Calculated properties

Compound & Space group & measured & Theory & Volume [Å³/atom] \\
\hline
monoclinic cadmium gallium tantalum oxide CdGaTaO$_5$ & C2/c & - & r2SCAN & 12.6 \\
tetragonal barium magnesium germanide BaMg$_2$Ge$_2$ & I4/mmm & volume = 24.71 Å³/atom (diffraction) & r2SCAN & 24.7 \\
α1-Cr$_2$P$_2$O$_7$ & - & volume = 11.83 Å³/atom (140 K, diffraction) & r2SCAN+U & 11.9 \\
orthorhombic thallium niobium tungsten oxide TlNbWO$_6$ & Imma & - & r2SCAN & 15.5 \\
monoclinic indium aluminum bromide InAl$_2$Br$_8$ & C2/m & - & r2SCAN+rVV10 & 32.6 \\
Cs3PdF6 & P4/mnc & - & r2SCAN & 21.6 \\
monoclinic NaFe$_3$(SO$_4$)$_2$(OH)$_6$ & C2 & NaFe3(SO4)2(OH)6 (R-3m): volume = 9.81 Å³/atom (220 K, diffraction) & r2SCAN+U & 9.9 \\
tetragonal Pt-In compound Pt$_8$In & I4/mmm & - & r2SCAN & 15.7 \\
monoclinic K$_2$Cr(CO$_3$)(PO$_4$) & P2$_1$/m & - & r2SCAN+U & 14.5 \\
Ag5Br4F & R3m & - & r2SCAN+rVV10 & 26.5 \\
tetragonal Zr-Zn-Al compound Zr$_5$ZnAl$_4$ & P4/mmm & - & r2SCAN & 19.1 \\
monoclinic C$_7$H$_6$Cl$_4$N$_2$O$_2$ & Cc & volume = 13.28 Å³/atom (295 K, diffraction) & r2SCAN+rVV10 & 12.8 \\
Ti4VTe8 & R-3m & - & r2SCAN+rVV10 & 26.5 \\
cubic barium palladium silicide BaPdSi & P2$_1$3 & - & r2SCAN & 25.1 \\
rhombohedral C$_9$H$_{12}$F$_9$OP & R3c & - & r2SCAN+rVV10 & 9.7 \\
monoclinic Ag$_2$ZrSe$_2$S & C2/m & - & r2SCAN & 23.5 \\